Simulation summary

crystal  space group  case  method  remark  top zone-centre optical mode [cm⁻¹]  experimental value
In4As3P  P-43m, no. 215  -  PBE+D3(BJ)  doubtful; without LO-TO splitting  292  -
BAs  P63/mmc, no. 194  under uniaxial strain of +4.5% in the [11-20] direction  r2SCAN+rVV10  without LO-TO splitting  811  unstrained BAs (zinc blende, F-43m): highest zone-centre phonon 698 cm⁻¹ (single crystal, 294 K, Raman spectroscopy)
GaInPSb  Pmm2, no. 25  -  DFT (r2SCAN)  without LO-TO splitting  304  -
InNa3Se2  Pmmm  -  DFT (r2SCAN)  without LO-TO splitting  283  -